First-principles data

We ran r2SCAN on Ta3Ni4Be2Si2 (Immm) and found that its shear modulus is 126 GPa and its Young's modulus is 318 GPa. We ran r²SCAN+rVV10 on InGaTiO5 (Pnma, No. 62) and found that its net magnetic moment is 0.00 μB per atom. We ran r²SCAN+rVV10 on K3Rh9In3Sn8 (Pmm2, No. 25) and found that its volume is 23.5 Å³ per atom. We ran r²SCAN+rVV10 on LiAcMo6Se6S2 (P-1, No. 2) and found that its formation energy is -1.00 eV per atom. When the NiPt(0001) surface (P-3m1, No. 164) (slab: large) is calculated with r2SCAN, the adsorption energy of O by r2SCAN is 1.63 eV. When the ZrGa3(101) surface (I4/mmm, No. 139) is calculated with r2SCAN, the surface energy is 1.29 J/m². When the ScAlN2(10-11) surface (P3m1, No. 156) is calculated with r2SCAN, the surface energy is 1.72 J/m². We ran r²SCAN+U on FeVO3 (R-3, No. 148) and found that its theoretical band gap is 0.57 eV. We ran r²SCAN+rVV10 on a neutral Ga vacancy (VGa) in GaSi2As (R3m, No. 160) and found that its change of the net moment by a vacancy is 0.13 μB. We ran r2SCAN on Ni43Au14Al2 (P-3) and found that its volume is 12.4 Å³ per atom. We ran r2SCAN on Na2SrGeSb2(PO4)6 (C2/c, No. 15) and found that its bulk modulus is 50 GPa. When Sr2(CN2)F2 (P-3m1) is calculated with r²SCAN+rVV10, the net magnetic moment is 0.00 μB per atom. When CuNiVO4 (Imma) is calculated with r²SCAN+rVV10, the bulk modulus is 181 GPa. When LiIn4Al3As6Te2 (P-4m2, No. 115) is calculated with HSE06, the theoretical band gap is 1.48 eV. When the (013) surface of W26C27 (Amm2) is calculated with r2SCAN, the surface energy is 3.58 J/m². We ran r2SCAN on HfPd5Sb2 (I4/mmm, No. 139) and found that its volume is 20.2 Å³ per atom. When SrCu2GeSe4 (P3121, No. 152) is calculated with HSE06, the theoretical band gap is 1.61 eV. We ran HSE06 on Ba3ScHfZrO8F (P4mm, No. 99) and found that its theoretical least direct gap is 4.66 eV, its density is 6.61 g/cm³ and its energy above competing phases is 31 meV/atom. We ran r²SCAN+rVV10 on Ba7Zn2In4Sn6Br2 (R-3m, No. 166) and found that its density is 5.67 g/cm³, its energy above competing phases is 28 meV/atom, its cohesive energy is 3.47 eV/atom and its states at Fermi level is 0.16 per eV per atom. When the Er2RhSi3(110) surface (C2221, No. 20) is calculated with r²SCAN+rVV10, the work function is 4.16 eV. When BeSi4O9 (P42, No. 77) is calculated with r2SCAN, the formation energy is -2.91 eV per atom. We ran r2SCAN on CoFeV5N7 (P3m1, No. 156) and found that its shear modulus is 211 GPa and its Young's modulus is 509 GPa. When Ag3AsS3 (silver orthothioarsenite) (R3c, No. 161) is calculated with r²SCAN+rVV10, the net magnetic moment is 0.00 μB per atom. When Tc9Al8Ge10 (Pmm2, No. 25) is calculated with r2SCAN, the formation energy is -0.41 eV per atom. We ran r2SCAN on MnPd4In (P21/m, No. 11) and found that its shear modulus is 45 GPa and its Young's modulus is 124 GPa. When V6O11F (Amm2, No. 38) is calculated with r2SCAN, the net magnetic moment is 0.39 μB per atom. When Pb2Zr4N3 (R-3m, No. 166) is calculated with r²SCANh, the theoretical band gap is 0.00 eV. When CaSi2O5 (P21/c, No. 14) is calculated with r²SCAN+rVV10, the formation energy is -3.19 eV per atom. As measured, CaSi2O5 (P-1) has a formation enthalpy of -2483 kJ/mol, or -3.217 eV per atom (by high-temperature oxide melt calorimetry). When CsGaTeS (C2/c, No. 15) is calculated with r2SCAN, the shear modulus is 9 GPa and the Young's modulus is 24 GPa. When K3CuF6 (tripotassium hexafluorocuprate) (P21/c, No. 14) is calculated with r2SCAN (remark: the magnetic order is undecided), the net magnetic moment is 0.00 μB per atom. When Ba2CaLa5Ga12 (R-3m, No. 166) is calculated with r²SCAN+rVV10, the formation energy is -0.70 eV per atom. When CuNiO2 (I41/amd) is calculated with r2SCAN, the formation energy is -0.88 eV per atom.